Calculated properties

AgPt2Ni (R-3m, rhombohedral) | r2SCAN | mean atomic volume 14.8 A^3/atom
Al2Si2B2O10N2PH (P1, triclinic) | r2SCAN | mean atomic volume 11.4 A^3/atom
IrOs3 (P6_3/mmc, hexagonal) | r2SCAN | mean atomic volume 14.0 A^3/atom
Th2CuYO5S (P4/nmm, tetragonal) | r2SCAN | mean atomic volume 14.9 A^3/atom
Ca4SnAs4 (P-421c) | r2SCAN | mean atomic volume 27.9 A^3/atom
TiSiP4O14 (P-3, trigonal) | r²SCAN+rVV10 | mean atomic volume 12.2 A^3/atom
GaZn2Li4AsS8 (C2, monoclinic) | r²SCAN+rVV10 | mean atomic volume 19.9 A^3/atom
Ni3Nb2Si (P2_1/m, monoclinic) | r2SCAN | mean atomic volume 13.2 A^3/atom
SnSc15YSi15O56 (C2, monoclinic) | r2SCAN | mean atomic volume 9.4 A^3/atom
AuCs3I2 (Amm2, orthorhombic) | r²SCAN+rVV10 | mean atomic volume 46.1 A^3/atom
Ru4Ta7Ba (P4/nmm, tetragonal) | r2SCAN | mean atomic volume 20.2 A^3/atom
Ca7Sn3O2 (Cmmm) | r2SCAN | mean atomic volume 23.5 A^3/atom
RbW2O4F5 (C2/m) | HSE06+D3 | mean atomic volume 15.4 A^3/atom
CmC6 (Cmcm, orthorhombic) | r2SCAN | mean atomic volume 11.6 A^3/atom
Co2KSb2 (I4/mmm, tetragonal) | r²SCAN+rVV10 | mean atomic volume 23.4 A^3/atom
Re2SnNi2TeO14 (P3, trigonal) | r²SCAN+U+rVV10 | mean atomic volume 13.3 A^3/atom
Th2CTe (R-3m, rhombohedral) | r2SCAN | mean atomic volume 25.0 A^3/atom
Li2ZnGeS4 (Pmn21) | HSE06 | mean atomic volume 20.0 A^3/atom [expt.: Li2ZnGeS4 (Pc): volume 19.84 Å³/atom (296 K, diffraction)]
URb2O4 (I4/mmm, tetragonal) | r²SCAN+rVV10 | mean atomic volume 18.6 A^3/atom
CuP15 (P2_1/c, monoclinic), treated as non-magnetic | r2SCAN | mean atomic volume 23.4 A^3/atom
NiZr2Si4SbTe (P4mm, tetragonal) | r2SCAN | mean atomic volume 18.8 A^3/atom
ScKTeS (R3m, rhombohedral) | r²SCAN+rVV10 | mean atomic volume 27.0 A^3/atom
W7RuZr24N48 (Cm, monoclinic) | r2SCAN | mean atomic volume 12.5 A^3/atom
Rh2O3(II)-type In2O3 | r²SCAN+rVV10 | mean atomic volume 12.2 A^3/atom [expt.: In2O3 (R-3c): volume 12.61 Å³/atom (diffraction)]
pyrite-type IrSe2 | r2SCAN | mean atomic volume 18.5 A^3/atom [expt.: IrSe2 (Pnma): volume 19.35 Å³/atom (diffraction)]
NbVO5 (P4/n), no spin | r²SCAN+rVV10 | mean atomic volume 12.9 A^3/atom
Ti15AuCa16O48 (P-1, triclinic) | r²SCANh | mean atomic volume 11.1 A^3/atom
GaGeSi4Se (P-3m1) | r²SCAN+rVV10 | mean atomic volume 21.7 A^3/atom
BeB2C2 (P-3m1) | r2SCAN | mean atomic volume 7.9 A^3/atom
K2La8O8Te5 (I4/mmm) | r2SCAN | mean atomic volume 23.9 A^3/atom
CdHgPd4Y (Cmmm, orthorhombic) | r2SCAN | mean atomic volume 17.6 A^3/atom
Mn2SrN4 (I422, tetragonal) | r2SCAN | mean atomic volume 14.5 A^3/atom